Computed values

KAlSiO₄ in P31c, Ba incorporated on the K sublattice (Ba_K), 25% Ba by r2SCAN meta-GGA => lattice constant a 5.167 Å, lattice constant c 8.705 Å, mean distance from the doped site to its 9 nearest neighbours 2.951 Å, change in volume per atom -0.203 %
TaIrSi₂(100) surface in Pmn2₁, 6.2 Å film by DFT (PBE) => surface energy 1.3 J/m2
Nb₂SeS₃Br₄ in Cm, atomically thin sheet, 1 layer by PBE+D3(BJ) => cleavage energy 0.3 J/m2
lead(IV) fluoride (PbF₄) in I4/mmm by PBE+D3(BJ) => volume 15 Å³/atom; vs lab value: volume 14.48 Å³/atom (diffraction)
Ni2GeSi in P21, (100) surface, 4.6 Å film by DFT (PBEsol) => work function 4.7 eV
YSc₃InN₅(010) surface in Imm2, 6.9 Å film by r2SCAN meta-GGA => electron affinity 2.7 eV
Th₂Al, slab model of the (101) surface, about 9 Å thick by DFT (PBEsol) => work function 3.4 eV
Y4SO5 in P21212 by MACE-MPA-0 (machine-learned potential) => highest zone-centre vibration of the computed cell 554.2 cm⁻¹
NiHI(112̄0) surface in P6₃/mmc, 11.1 Å film by vdW-DF => density of states within about 0.2 eV of the Fermi level 0.729 states/eV per atom
TlSbPBr in R3m by DFT (PBEsol) (remark: without LO-TO splitting) => top optical phonon 282 cm-1
zircon-type lutetium vanadate in I4₁/amd, neutral missing vanadium atom (Va_V), 36-atom cell by r²SCAN+D3(BJ) => calculated widest gap near the Fermi level 1.479 eV, calculated gap between filled and empty levels 0.000 eV; vs lab value: undoped LuVO4 (I41/amd): band gap 3.76 eV (optical absorption)
CaHgF₄(100) surface in Cmmm, 10.9 Å film by HSE06@PBE => ionization energy 9.4 eV
TaMoAs₂I₂ in Cm by DFT-LDA (remark: doubtful: it includes the strain energy of another functional's geometry) => energy of formation -0.3 eV/atom
AlP in Imm2, neutral Al vacancy, under -1% of biaxial strain in the (110) plane, 32-atom cell, Al-rich by PBEsol+D3(BJ) (remark: doubtful: it includes the strain energy of another functional's geometry) => defect formation energy 5.3 eV
GaAlN₂ in P3m1, Mg incorporated on the Al sublattice (Mg_Al) (site 2 of 2), 1 in 8 by HSE06 hybrid DFT => calculated widest gap near the Fermi level 3.715 eV, calculated gap between filled and empty levels 0.000 eV, net spin moment of the cell 1 μB, largest spin moment on one atom 0.184 μB
Nb₅VAs₂ in P4̄m2 by r2SCAN meta-GGA => density of states within about 0.4 eV of the Fermi level 0.552 states/eV per atom, energy of mixing from V3As and Nb3As in the Pm-3n structure 37.46 meV/atom
Cs₂Y₂Hg₂Se₅S in Amm2 by DFT (PBEsol) => mean electron mass 0.23 m_e
Si6C3SnGe2 in Cm by DFT (PBE) => volume 17 Å³/atom
B2 FeCo in Pm-3m, (110) surface, 4.0 Å film by EAM (force field) => surface energy 1.8 J/m2
Pb₃S₂Se in P3̄m1, Sn incorporated on the Pb sublattice (Sn_Pb) (site 1 of 4), 1 in 18 by PBE0@PBE => calculated widest gap near the Fermi level 1.045 eV, calculated gap between filled and empty levels 1.045 eV
γ-Ge3N4 in Fd-3m, In substituting for Ge (4-fold site), 1 in 12 by HSE06 hybrid DFT => calculated widest gap near the Fermi level 2.206 eV, calculated gap between filled and empty levels 0.000 eV, net spin moment of the cell 1 μB, largest spin moment on one atom 0.171 μB
CaPd₂Si₂(100) surface in I4/mmm, 4.2 Å film by DFT (PBEsol) (remark: doubtful) => density of states within about 0.2 eV of the Fermi level 0.654 states/eV per atom
MgZnO2 in Cmmm, (100) surface, 7.8 Å film by r2SCAN meta-GGA => work function 6.0 eV
α-MgCl2 in R-3m by HSE06@PBE => calculated band gap 7.0 eV; vs lab value: band gap 7.5 eV (estimated from Cl K X-ray emission and absorption spectra)
ScIn2GaO6 in R3 by DFT-LDA => density 6.430 g/cm³, mean distance to the nearest neighbour 2.014 Å, lattice constant a 5.288 Å, lattice constant c 14.09 Å, mean distance from In to its 6 nearest neighbours 2.175 Å, mean distance from Ga to its 6 nearest neighbours 2.007 Å
Hf3Sb in P63/mmc, (0001) surface, 10.3 Å film by DFT (PBE) => surface energy 1.1 J/m2
CuAgCl₂ in P4̄m2 by PET-OMAD-S (machine-learned potential) => highest zone-centre vibration of the computed cell 245.2 cm⁻¹
TaVWSi₆(110) surface in I4mm, 4.5 Å film by MACE-MPA-0 (machine-learned potential) => surface energy 1.7 J/m2
Sb₄Se₃Te₃ in Cm, atomically thin sheet, 2 layers by rev-vdW-DF2 (remark: doubtful) => electron affinity 5.0 eV
2H-CuScO2 in P63/mmc, (11-20) surface, 4.9 Å film by DFT (PBE) => calculated smallest direct gap 1.978 eV; vs lab value: bulk CuScO2 (3-layer polytype, R-3m): optical gap 3.88 eV (powder, UV-vis absorption spectra)
GeAlAsSe(110) surface in P4/mmm, 5.5 Å film by DFT (PBE) => work function 4.5 eV
NaTl-type LiZn in Fd-3m, (111) surface, 14.0 Å film by DFT (PBEsol) => work function 3.0 eV